Calculated properties

PBE gives a (11-20)-oriented surface of CSi3 (space group P3m1, no. 156) (8.4 Å thick) (remark: doubtful: it includes the strain energy of another functional's geometry) an E_surf of 0.6 J/m².
PBEsol predicts that Zr2Ta3 (space group R-3m, no. 166) has an E_form of 0.1 eV per atom.
AM05 predicts that a neutral Zr interstitial in rock-salt ZrC (space group Fm-3m) (54-atom cell, Zr-rich) (remark: doubtful: it includes the strain energy of another functional's geometry) has an energy of formation of 8.7 eV.
PW91 predicts that the (11-20) surface of BiP (space group R3m) (12.2 Å film) has a VBM depth below vacuum of 4.5 eV.
PBEsol gives ZnSiO3 (space group R3c, no. 161) a CBM effective mass of 0.32 m_0.
CHGNet 0.3.0+D3(BJ) (machine-learned potential) predicts that CaCdBr4 (space group C2/m, no. 12) has a cell volume per atom of 31 Å³/atom.
PET-OMat-S (machine-learned potential) gives Ti2SiGe (space group P-6m2, no. 187) an E_form of -0.4 eV per atom.
r2SCAN predicts that Pb2HfZrS6 (space group Pmc21, no. 26) (remark: doubtful: it includes the strain energy of another functional's geometry) has an E_form of -1.4 eV per atom.
r2SCAN gives Ge substituting for B in Sr2MgB2O6 (space group C2/m) (25% Ge) a M_tot per cell of 1 Bohr magnetons and a largest local spin magnetic moment μ_spin of 0.292 Bohr magnetons.
r2SCAN predicts that Si substituting for Au in AuPS4 (space group I-4) (1 in 4) has a calculated maximum gap around the Fermi energy of 1.337 eV and a calculated gap between the highest occupied and lowest unoccupied levels of 0.000 eV.
HSE06@PBE gives a free-standing 2D crystal of WMoS4 (space group Cm, no. 8) (1-layer slab) a calculated band gap of 2.4 eV. When WMoS4 (alloy, P63/mmc) is measured, the optical gap is 1.87 eV (1 layer, reflectance contrast at room temperature).
r2SCAN gives O_i[0] in ilmenite-type MnNiO3 (simulation box of 40 atoms) a M_tot per cell of 8 Bohr magnetons and a largest local spin magnetic moment μ_spin of 2.426 Bohr magnetons.
PBEsol gives a (11-20)-oriented surface of hexagonal close-packed Zr (6.5 Å thick) a WF of 2.5 eV. Experiment gives Zr (P63/mmc) a work function of 4 eV.
r2SCANh gives Cs4IrPtF12 (space group P-3m1, no. 164) (remark: doubtful) a calculated maximum gap around the Fermi energy of 1.736 eV.
r2SCAN gives Sb substituting for Ti in Ti3Si3N8 (space group P-6) (1 in 6) (remark: doubtful: it includes the strain energy of another functional's geometry) a substitutional energy of 6.3 eV.
r2SCAN gives B_C in Nb2CP MAX phase (site fraction 1/8) a mean density of states in a window of roughly ±0.4 eV centred on EF of 0.318 states/eV per atom.
PBEsol gives Zr_Y (site 1 of 2) in Y2ScInN4 (space group P2/m, no. 10) (site fraction 1/8) an a-axis length of 5.725 Å, a b lattice parameter of 3.331 Å, a c-axis lattice parameter of 5.789 Å, an average bond length at the dopant site (6 nearest neighbors) of 2.287 Å and a volume change per atom of -1.292 %.
HSE06@PBE gives a sheet of InGaSe2 (space group R3m) (1 layer) a calculated min. direct gap of 2.425 eV.
HSE06@PBE gives a (100)-oriented surface of Li2GeO3 (space group Cmc21, no. 36) (14.5 Å thick) a calculated band gap of 5.6 eV. As measured, bulk Li2GeO3 (Cmc21) has an optical gap of 6.0 eV.
LDA predicts that H_i[0] in TiNbAl6 (space group C2/m, no. 12) (relative to the pure elements, supercell of 24 atoms) (remark: doubtful: it includes the strain energy of another functional's geometry) has an energy of formation of -0.2 eV.
r2SCAN predicts that a (001)-oriented surface of α-PbO2-type SnO2 (space group Pbcn, no. 60) (7.9 Å thick) has a calculated min. direct gap of 0.971 eV. In the lab, SnO2 (Pbcn) shows a band gap of 3.74 eV (film, optical transmission).
PBE0@PBE gives a (11-20)-oriented surface of InAl2N3 (space group P3m1, no. 156) (9.8 Å thick) a VBM depth below vacuum of 6.4 eV.
revPBE gives SiGeO4 (space group C2221, no. 20) (remark: doubtful: it includes the strain energy of another functional's geometry) a ΔH_mix relative to SiO2 (P41212) and GeO2 (P41212) of 16.23 meV/atom.
LDA gives the (001) surface of TiO2 (space group Pnma) (18.1 Å film) a calculated band gap of 2.3 eV. Experiment gives bulk TiO2 (phase not stated) a band gap of 3.05 eV (at T above 800 K).